Computed values

B2 FeSi, dilute As solute | r2SCAN meta-GGA | solution enthalpy ΔH_sol of arsenic: 2.12 eV | enthalpy of solution of As at saturation: 2.25 eV | volume change per As solute atom: 5.7 Å³
Mn3Al in No. 139, neutral vacant manganese site | r2SCAN meta-GGA | change in total supercell magnetisation on introducing a vacancy: -1.94 μB
(001) Sr3Ge2O7 surface in No. 139 | r2SCAN+rVV10 | ionisation energy: 3.84 eV
ScNbP in No. 62 | r2SCAN meta-GGA | bulk elastic modulus: 148 GPa
(201) K4Nb2O7 surface in No. 12 | r2SCAN meta-GGA (remark: perhaps lowered by a distortion) | specific surface energy: 0.35 J/m²
Ca2Ge in Pnma | QSGW with the vertex | vertex-corrected QSGW band gap: 0.94 eV | minimum direct band gap from QSGW with vertex corrections: 0.94 eV
KNO2 in No. 14 | r2SCAN meta-GGA | formation energy from the elements: -0.98 eV atom⁻¹; vs expt.: KNO2 (orthorhombic): formation enthalpy -369.82 kJ/mol (298.15 K)
YInO3 in P63cm, neutral O vacancy, O-rich | r2SCAN meta-GGA | defect formation energy: 3.91 eV
Ag8Ta(BC4N4)7(CN)4 in No. 146 | r2SCAN meta-GGA | mass per unit volume: 2.14 g/cc | energy relative to the most stable decomposition products: 626 meV atom⁻¹ | atomization energy per atom: 5.55 eV atom⁻¹
(11-20) GaAlSb2 surface in No. 160, slab: large | the study of adsorption in HSE06 (starting from r2SCAN's structures) | energy of adsorption of NH3 from the Heyd–Scuseria–Ernzerhof (HSE06) functional: -1.39 eV
ZrMn4Al8 in I4/mmm | r2SCAN, from the Fermi surface | mean intraband plasma frequency: 3.33 eV
rocksalt ThN in No. 225, neutral vacant nitrogen site, under nitrogen-rich conditions | r2SCAN meta-GGA | defect formation energy: 4.27 eV
Mg2Fe2Ge2N in C2/m | r2SCAN meta-GGA | mass per unit volume: 5.20 g/cc | energy relative to the most stable decomposition products: 176 meV atom⁻¹ | atomization energy per atom: 3.83 eV atom⁻¹ | density of states at the Fermi energy: 0.27 per eV per atom
MoIn3Al8Sb12 in P1, (2-11) surface | r2SCAN+rVV10 | specific surface energy: 0.75 J/m²
Cu2ZnGeTe2S2 in No. 5 | r2SCAN+rVV10 | formation energy from the elements: -0.33 eV atom⁻¹
(01-12) Ga2Ti5N3 surface in No. 166 | BEEF-vdW, on RPBE's structures | ΔE_ads of H* (DFT, BEEF-vdW): -0.43 eV
V3GeC2 in No. 194, neutral vacant carbon site | r2SCAN meta-GGA | change in total supercell magnetisation on introducing a vacancy: 0.71 μB
(001) FeGa2O4 surface in No. 74 | r2SCAN meta-GGA | specific surface energy: 1.11 J/m²
NaFeSnO4 in Pmc21 | HSE06 hybrid DFT | magnetization M: 0.71 μB per atom
inverse trirutile Cr2WO6 in P42/mnm, start: r²SCAN | DFT (r2SCAN) | starting DFT (r2SCAN) gap for G0W0: 1.22 eV
CaGa2O4 in No. 4 | r2SCAN meta-GGA | average volume per atom: 13.5 Å^3/atom; vs expt.: CaGa2O4 (P21/c): volume 13.29 Å³/atom (diffraction)
Cu2HgSiS4 in Pmn21, neutral Cu vacancy | r2SCAN meta-GGA | change in total supercell magnetisation on introducing a vacancy: 0.00 μB
(11-24) BaAl(BO3)F2 surface in No. 190 | r2SCAN+rVV10 | specific surface energy: 0.99 J/m²
Ag3Cu3P2S8 in P1 | r2SCAN meta-GGA | average volume per atom: 19.2 Å^3/atom
(10-12) HfN surface in No. 194 | r2SCAN meta-GGA | work function φ: 3.59 eV; vs expt.: HfN (Fm-3m): work function 3.7 eV
MoO(PO4) in No. 85 | r2SCAN+U+rVV10 | bulk elastic modulus: 68 GPa
Pd2Se in Pnma, (110) surface | r2SCAN+rVV10 | work function φ: 5.17 eV
Al2AsP in No. 115, manganese interstitial defect | the study of a defect (r2SCAN, against HSE06's band edges) | E_form (mid-gap Fermi level, growth conditions favoring the defect): 1.72 eV | interstitial formation energy at mid-gap (elemental reference): 1.45 eV
(10-1) Sc6GeSe5 surface in No. 12 | r2SCAN meta-GGA | work function φ: 3.10 eV
In3CrO6 in No. 206 | r2SCAN meta-GGA | mass per unit volume: 6.66 g/cc | energy relative to the most stable decomposition products: 37 meV atom⁻¹ | atomization energy per atom: 4.73 eV atom⁻¹
Sc5SbS4 in Immm | r2SCAN meta-GGA | particle elongation (Gibbs–Wulff construction): 1.01 | flatness of the minimum-surface-energy crystal shape: 1.05 | relative area of the most exposed facet family in the Wulff construction: 60 % | average surface energy of the equilibrium crystal shape: 0.524 J/m² | energy of formation for a particle 5 nanometres in size: -1.754 eV atom⁻¹ | sphericity Ψ of the equilibrium particle shape: 0.83
Sc2MnNi3 in No. 194 | r2SCAN meta-GGA | mass per unit volume: 6.26 g/cc | energy relative to the most stable decomposition products: -13 meV atom⁻¹ | atomization energy per atom: 4.63 eV atom⁻¹ | density of states at the Fermi energy: 0.53 per eV per atom